Simulation summary

- CaPt₂AlSn (P4/nmm, no. 129), [110] axis strained uniaxially by +2%: r²SCAN unit-cell edge length a 4.267 angstrom, unit-cell edge length c 11.20 angstrom, D_calc 9.382 g/cc, mean nearest-neighbour distance 2.722 angstrom, minimum distance from Ca to its nearest neighbors 3.238 angstrom, longest Ca–neighbour distance in the first coordination sphere 3.646 angstrom
- SrRh₄P₃ (P4/mmm, no. 123): r²SCAN unit-cell edge length a 3.921 angstrom, unit-cell edge length c 8.674 angstrom, D_calc 7.375 g/cc, mean nearest-neighbour distance 2.445 angstrom
- EuSrTi₂O₆ (I4̄2m, no. 121), pressure: 4 GPa: PBEsol unit-cell edge length a 5.415 angstrom, unit-cell edge length c 7.800 angstrom, D_calc 6.262 g/cc, mean nearest-neighbour distance 2.059 angstrom, minimum distance from Sr to its nearest neighbors 2.547 angstrom, longest Sr–neighbour distance in the first coordination sphere 2.944 angstrom
- BaB₂GeO₆ (R3̄, no. 148): r²SCAN unit-cell edge length a 4.859 angstrom, unit-cell edge length c 17.23 angstrom, D_calc 4.630 g/cc, mean nearest-neighbour distance 1.562 angstrom
- CuGaOSe (P3m1, no. 156), pressure: 10 GPa: r²SCAN unit-cell edge length a 3.507 angstrom, unit-cell edge length c 5.760 angstrom, D_calc 6.176 g/cc, mean nearest-neighbour distance 1.987 angstrom, minimum distance from Se to its nearest neighbors 2.297 angstrom, longest Se–neighbour distance in the first coordination sphere 2.369 angstrom
- In₂AlGaSe₄ (P1, no. 1): PBEsol unit-cell edge length a 6.167 angstrom, cell parameter along the b axis 6.279 angstrom, unit-cell edge length c 6.840 angstrom, D_calc 5.172 g/cc, mean nearest-neighbour distance 2.568 angstrom, minimum distance from Al to its nearest neighbors 2.406 angstrom
- TiPtSe4 (P2/m), at 1.5 GPa: r2SCAN+D3(BJ) unit-cell edge length a 5.740 angstrom, cell parameter along the b axis 3.629 angstrom, unit-cell edge length c 6.068 angstrom, D_calc 7.343 g/cc, mean nearest-neighbour distance 2.524 angstrom, mean distance between the selenium site and the 3 closest atoms 2.535 angstrom
- Mn₂Rh₅Cu (I4/mmm, no. 139), pressure: 16 GPa: PBEsol (remark: not the ground state) unit-cell edge length a 5.212 angstrom, unit-cell edge length c 7.202 angstrom, D_calc 11.68 g/cc, mean nearest-neighbour distance 2.576 angstrom, minimum distance from Cu to its nearest neighbors 2.576 angstrom, longest Cu–neighbour distance in the first coordination sphere 2.606 angstrom
- NpIr₂Si₂ (P4/nmm, no. 129): PBEsol (remark: not the ground state) unit-cell edge length a 4.081 angstrom, unit-cell edge length c 9.812 angstrom, D_calc 13.77 g/cc, mean nearest-neighbour distance 2.522 angstrom, minimum distance from Np to its nearest neighbors 3.093 angstrom, longest Np–neighbour distance in the first coordination sphere 3.246 angstrom
- Ge₄Si₃C (R3m, no. 160): r²SCAN unit-cell edge length a 3.773 angstrom, unit-cell edge length c 36.95 angstrom, D_calc 4.230 g/cc, mean nearest-neighbour distance 2.219 angstrom, minimum distance from Ge to its nearest neighbors 2.260 angstrom, longest Ge–neighbour distance in the first coordination sphere 2.451 angstrom
- C10H10F6IN2P (C2/m), -0.5% biaxial strain in the (100) plane: r2SCAN+D3(BJ) unit-cell edge length a 13.68 angstrom, cell parameter along the b axis 6.546 angstrom, unit-cell edge length c 8.119 angstrom, D_calc 2.039 g/cc, mean nearest-neighbour distance 1.263 angstrom, minimum distance from P to its nearest neighbors 1.617 angstrom [expt.: C10H10F6IN2P (C2/m): a = 13.683, b = 6.749, c = 8.405 Å (single crystal, 170 K, single-crystal X-ray diffraction, on the paper's own axes)]
- HfZrTi₂Ni₄Si₄ (Cm, no. 8), [100] axis strained uniaxially by +2.4%: r²SCAN unit-cell edge length a 7.215 angstrom, cell parameter along the b axis 7.044 angstrom, unit-cell edge length c 7.093 angstrom, D_calc 6.782 g/cc, mean nearest-neighbour distance 2.420 angstrom, minimum distance from Zr to its nearest neighbors 2.638 angstrom
- VMn₂ (I4/mmm, no. 139): r²SCAN unit-cell edge length a 2.827 angstrom, unit-cell edge length c 8.480 angstrom, D_calc 7.882 g/cc, mean nearest-neighbour distance 2.442 angstrom
- Sc₅SeS₄ (Immm, no. 71): r²SCAN unit-cell edge length a 3.719 angstrom, cell parameter along the b axis 5.266 angstrom, unit-cell edge length c 18.59 angstrom, D_calc 3.940 g/cc, mean nearest-neighbour distance 2.598 angstrom, minimum distance from S to its nearest neighbors 2.568 angstrom
- Ti₂Nb₂WRu₃ (P4mm, no. 99), P4mm ordering, 33% unlike pairs: r²SCAN unit-cell edge length a 3.131 angstrom, unit-cell edge length c 12.60 angstrom, D_calc 10.34 g/cc, mean nearest-neighbour distance 2.697 angstrom
- Ti₃Cu₄ (I4/mmm, no. 139), (001) in-plane biaxial strain of +1.2%: r²SCAN unit-cell edge length a 3.154 angstrom, unit-cell edge length c 19.61 angstrom, D_calc 6.775 g/cc, mean nearest-neighbour distance 2.593 angstrom, minimum distance from Ti to its nearest neighbors 2.622 angstrom, longest Ti–neighbour distance in the first coordination sphere 3.154 angstrom [expt.: unstrained Ti3Cu4 (Ti3Cu4 type, I4/mmm): a = 3.126 Å]
- simple cubic barium bismuthate: r²SCAN unit-cell edge length a 4.375 angstrom, D_calc 7.821 g/cc, mean nearest-neighbour distance 2.368 angstrom, minimum distance from O to its nearest neighbors 2.187 angstrom, longest O–neighbour distance in the first coordination sphere 2.187 angstrom [expt.: BaBiO3 (orthorhombic): density 7.88 g/cm³]
- TaNb₂Mo₃ (P2/m, no. 10): r²SCAN unit-cell edge length a 2.822 angstrom, cell parameter along the b axis 4.487 angstrom, unit-cell edge length c 7.910 angstrom, D_calc 10.86 g/cc, mean nearest-neighbour distance 2.760 angstrom, interaxial angle β in the conventional cell 90.64 deg
- Sr₃MgFe₂O₉ (P3̄m1, no. 164): r²SCAN unit-cell edge length a 5.417 angstrom, unit-cell edge length c 6.662 angstrom, D_calc 5.325 g/cc, mean nearest-neighbour distance 2.014 angstrom, minimum distance from Fe to its nearest neighbors 1.791 angstrom, longest Fe–neighbour distance in the first coordination sphere 1.940 angstrom
- Mo₃W₃Si₂ (R32, no. 155): r²SCAN unit-cell edge length a 6.928 angstrom, unit-cell edge length c 8.484 angstrom, D_calc 12.65 g/cc, mean nearest-neighbour distance 2.520 angstrom, minimum distance from W to its nearest neighbors 2.449 angstrom, longest W–neighbour distance in the first coordination sphere 3.009 angstrom
- Fe2CoNi5 (Pmmm): PBEsol unit-cell edge length a 3.468 angstrom, cell parameter along the b axis 3.527 angstrom, unit-cell edge length c 6.924 angstrom, D_calc 9.099 g/cc, mean nearest-neighbour distance 2.446 angstrom
- TiNbW₂C₃ (Cm, no. 8): r²SCAN unit-cell edge length a 10.19 angstrom, cell parameter along the b axis 3.074 angstrom, unit-cell edge length c 5.291 angstrom, D_calc 11.13 g/cc, mean nearest-neighbour distance 2.112 angstrom, interaxial angle β in the conventional cell 101.4 deg
- MnFe₃Co₂Ni₂ (Amm2, no. 38), pressure: 20 GPa: PBEsol unit-cell edge length a 2.394 angstrom, cell parameter along the b axis 9.580 angstrom, unit-cell edge length c 6.838 angstrom, D_calc 9.692 g/cc, mean nearest-neighbour distance 2.369 angstrom, minimum distance from Fe to its nearest neighbors 2.387 angstrom
- RuCoNiCu2Al5 (Amm2), -3.6% uniaxial strain along [001]: PBEsol unit-cell edge length a 3.042 angstrom, cell parameter along the b axis 4.069 angstrom, unit-cell edge length c 19.68 angstrom, D_calc 6.552 g/cc, mean nearest-neighbour distance 2.467 angstrom, minimum distance from Co to its nearest neighbors 2.414 angstrom